NaLiNb2O6 [R3], -0.5% biaxial strain in the (10-10) plane / DFT (PBE) / mean atomic volume: 11.7 Å³/atom
InGaPAs [R3m] / r2SCAN meta-GGA / mean atomic volume: 24.3 Å³/atom
Co₂RuSi₆ [P3̄m1] / MACE-MPA-0 (machine-learned potential) / mean atomic volume: 13.7 Å³/atom
B2 tin(II) telluride / DFT (PBEsol) / mean atomic volume: 27.6 Å³/atom; vs measured: SnTe (Fm-3m): volume 31.11 Å³/atom (diffraction)